First-principles data

ordered TiS0.25Se1.75, two-dimensional structure, at the lattice parameters of Sn4SSe7; hybrid DFT (HSE06); theoretical smallest valence-to-conduction band gap at the same k-point: 1.195 eV
NbMoN2 in #164; DFT-PBEsol; density of electronic states g(E) within roughly 0.2 eV on either side of the Fermi level: 0.390 states/eV per atom; average Fermi velocity: 6.155 10⁵ m/s
MnVO4 in #63; DFT (LDA); cell volume per atom: 10.5 Å³ per atom
Cu2InGaSe4 in #82; DFT-PBEsol; cell volume per atom: 22.8 Å³ per atom
ordered Sc0.75In0.25N in #221, at the lattice parameters of Sc3TiN4; DFT (r2SCAN) (remark: without LO-TO splitting); ω_max(Γ): 610 cm-1
GaAl5N3P3 in #8, (001) in-plane biaxial strain of +1%, no out-of-plane cell relaxation; PBE0@PBE; theoretical smallest valence-to-conduction band gap at the same k-point: 1.733 eV
Cu2InGaO4 in P-3m1; PBE0; theoretical smallest valence-to-conduction band gap at the same k-point: 3.583 eV
ordered Sn1.5Ge1.5N4 in #6, (001) in-plane biaxial strain of +2.25%, no out-of-plane cell relaxation; BLYP; effective mass of electrons: 0.13 m0
ordered Sc0.5In0.5N in #166, biaxially strained by +0.5% in the (0001) plane; PET-OMAD-S+D3(BJ) (machine-learned potential); strain energy E_s: 0.788 meV per atom; avg. in-plane stress (+ = tension): 2.157 GPa
YNbO4 in #4, pressure: 3 GPa; SevenNet-0 (machine-learned potential); cell volume per atom: 12.2 Å³ per atom; vs experimental value: YNbO4 (C2/c) at ambient pressure: volume = 12.22 Å³/atom (diffraction)
hcp Ni, biaxially strained by -0.8% in the (11-20) plane; ADP (force field) (remark: without LO-TO splitting); ω_max(Γ): 331 cm-1
InB4Sb5 in #8; SevenNet-l3i5 (machine-learned potential); Hill-averaged shear modulus G_H: 36.16 GPa; Hill Young's modulus E_H: 91.36 GPa; Poisson's ratio from the Hill-averaged bulk and shear moduli: 0.263; Vickers hardness predicted by an empirical model: 5.460 GPa; longitudinal acoustic velocity (polycrystalline average): 4.303 km s⁻¹; S-wave velocity of the polycrystalline material: 2.439 km s⁻¹
LiScS2 in #156; PBE+D3(BJ); cell volume per atom: 20.3 Å³ per atom
hexagonal WC in P-6m2, -2% biaxial strain in the (0001) plane; PET-OMat-S (machine-learned potential); cell volume per atom: 10.2 Å³ per atom; vs experimental value: unstrained WC (P-6m2): volume = 10.38 Å³/atom (diffraction)
Ba2Cd2BiAsF2 in #99, biaxially strained by +1% in the (001) plane; DFT-PBE; hole effective mass m_h* harmonically averaged over directions: 0.251 m0; strain energy E_s: 1.106 meV per atom; avg. in-plane stress (+ = tension): 0.680 GPa
ordered Sc0.5Ga0.5N in #123; PET-OMat-S (machine-learned potential); B_0: 191 GPa
PtAgCu4 in #6; SevenNet-l3i5 (machine-learned potential) (remark: without LO-TO splitting); ω_max(Γ): 235 cm-1
PbFCl-type BaFBr; DFT-PBEsol; cell volume per atom: 24.4 Å³ per atom; vs experimental value: volume = 25.20 Å³/atom (diffraction)
LiBaBi in #187; DFT (LDA); effective mass of electrons: 0.07 m0
MnFeAl2Sn2 in #115, biaxially strained by -3.6% in the (001) plane; DFT (LDA); density of electronic states g(E) within roughly 0.2 eV on either side of the Fermi level: 0.721 states/eV per atom; spin polarization P close to the Fermi level: -52.04 %; maximum local spin moment: 1.951 Bohr magnetons
SnF4 in I4/mmm, at 2 GPa; r2SCAN+D3(BJ); lattice constant a: 4.050 Å; mass density: 5.261 g cm⁻³; mean NN distance: 1.949 Å; vs experimental value: SnF4 (I4/mmm) at ambient pressure: a = 4.044 Å (powder, Guinier-de Wolff X-ray diffraction); SnF4 (tetragonal, I4/mmm) at ambient pressure: density = 4.78 g/cm³
WMoSe2Te2 in #156, biaxially strained by +1.5% in the (0001) plane; PET-MAD-S 1.6+D3(BJ) (machine-learned potential); strain energy E_s: 5.266 meV per atom; avg. in-plane stress (+ = tension): 2.417 GPa
InF3 in #221; GW (G0W0@PBE); theoretical VBM–CBM gap: 7.58 eV; vs experimental value: InF3 (R-3c): band gap = 8.2 eV
InNbS2Se2 in #6, uniaxial [001] strain of +1.5%; rev-vdW-DF2; cell volume per atom: 24.5 Å³ per atom
Mo2SiGe3 in Pm, at 5 GPa; DFT-PBEsol; theoretical VBM–CBM gap: 0.00 eV
SnSiSe4 in P2; DFT-PBE; enthalpy of formation: -0.28 eV/atom
HfSnSe4 in #10; DFT (LDA); enthalpy of formation: -0.78 eV/atom
Cd6S5Se in #115; Stillinger-Weber (force field); C44: 44.45 GPa; Poisson's ratio from the Hill-averaged bulk and shear moduli: 0.229; longitudinal acoustic velocity (polycrystalline average): 4.744 km s⁻¹; S-wave velocity of the polycrystalline material: 2.814 km s⁻¹; Debye temperature from elastic wave velocities: 316.1 K
HfW2TiO8 in #10, biaxially strained by -2.4% in the (001) plane; DFT (r2SCAN); theoretical VBM–CBM gap: 0.00 eV
TaNb3P4 in Cc, Cc order with 38% unlike pairs; PET-OMAD-S+D3(BJ) (machine-learned potential); energy difference ΔE with respect to the C2 ordered configuration: 0.273 meV per atom
TiSi2O6 in #5, biaxially strained by -1% in the (100) plane; rigid-ion Morse (force field); strain energy E_s: 0.500 meV per atom; avg. in-plane stress (+ = tension): -0.566 GPa
cubic perovskite CsCaF3 in #221; PET-OMat-S (machine-learned potential); B_0: 47 GPa; vs experimental value: bulk modulus = 50.9 GPa (from measured elastic constants)